1. MoW [Cmmm]: PET-OMAD-S (machine-learned potential) mean atomic volume 15.5 Å3/atom
2. Fe4STe3 [Pmm2], -1% biaxial strain in the (100) plane: DFT-PBEsol mean atomic volume 19.8 Å3/atom
3. Al₂As₃In₄N₃ [Pmm2], (001)-plane biaxial strain: -3%: MACE-MPA-0 (machine-learned potential) (remark: doubtful: it relaxed to a cell whose proportions differ from the given one's by over 8%) mean atomic volume 19.1 Å3/atom
4. Cd₂CuO₄Zn [P3m1]: SevenNet-l3i5 (machine-learned potential) mean atomic volume 14.4 Å3/atom
5. Ba₃O₉PbSnZr [Amm2]: SevenNet-l3i5 (machine-learned potential) mean atomic volume 15.5 Å3/atom
6. I₂PRb₅ [P4/mmm], pressurized to 2 GPa: PBE+D3 mean atomic volume 45.4 Å3/atom
7. Co₂Ni₉Pt [P4/mmm]: DFT-PBE mean atomic volume 11.3 Å3/atom
8. cubic BaO₃Sn, ε_[111] = -1%, uniaxial: DFT-PBEsol mean atomic volume 14.0 Å3/atom; vs measured: unstrained BaO3Sn (Pm-3m): volume 13.87 Å³/atom (diffraction)
9. Ge₂Ta [I4/mmm], ε_[100] = +1%, uniaxial: PET-OMat-S (machine-learned potential) mean atomic volume 16.6 Å3/atom; vs measured: unstrained Ge2Ta (P6222): volume 15.79 Å³/atom (diffraction)
10. theta-CuGa2 [P4/mmm], +1.5% uniaxial strain along [110]: DFT-PBE mean atomic volume 16.1 Å3/atom; vs measured: unstrained CuGa2 (P4/mmm): volume 15.59 Å³/atom (diffraction)
11. NbNiSi4 [F222], at 8 GPa: PET-MAD-S 1.6 (machine-learned potential) mean atomic volume 12.9 Å3/atom
12. AgPSe2 [C2/m]: DFT-r2SCAN mean atomic volume 23.6 Å3/atom
13. HgPbTe₂ [P3m1]: DFT (LDA) mean atomic volume 38.5 Å3/atom
14. In2AsSb [P3m1], -1.5% uniaxial strain along [0001]: DFT-PBE mean atomic volume 32.4 Å3/atom
15. CuLiSb₆Zr₄ [I-42m], ε_[110] = -3%, uniaxial: DFT-PBEsol mean atomic volume 21.6 Å3/atom
16. Pd3Nb2S8 [Pbam], -2.25% biaxial strain in the (001) plane: PET-OMat-S (machine-learned potential) mean atomic volume 20.7 Å3/atom
17. O₂Ti-II [Pbcn]: DFT-r2SCAN mean atomic volume 10.3 Å3/atom; vs measured: O2Ti (P42/mnm): volume 10.39 Å³/atom (300 K, diffraction)
18. Bi₂GaInSe₆ [P-6m2]: DFT-PBEsol mean atomic volume 28.1 Å3/atom
19. Si3CGe2 [P3m1], -4.5% biaxial strain in the (0001) plane: GFN1-xTB (tight binding) mean atomic volume 17.7 Å3/atom
20. MoSe₄W [P-6m2], (0001)-plane biaxial strain: +2.4%: PBE+D3(BJ) mean atomic volume 20.6 Å3/atom
21. 27R-CSi, ε_[11-20] = +1.6%, uniaxial: PET-MAD-S 1.6 (machine-learned potential) mean atomic volume 10.5 Å3/atom; vs measured: unstrained CSi (27-layer polytype, R3m): volume 10.34 Å³/atom (diffraction)
22. TaWMo6 [Pm], +0.5% biaxial strain in the (001) plane: DFT-PBEsol mean atomic volume 15.7 Å3/atom
23. CsKHCl [P4mm], -1.2% uniaxial strain along [001]: optB88-vdW mean atomic volume 32.8 Å3/atom
24. GeTa [F-43m]: PET-OMat-S (machine-learned potential) mean atomic volume 24.9 Å3/atom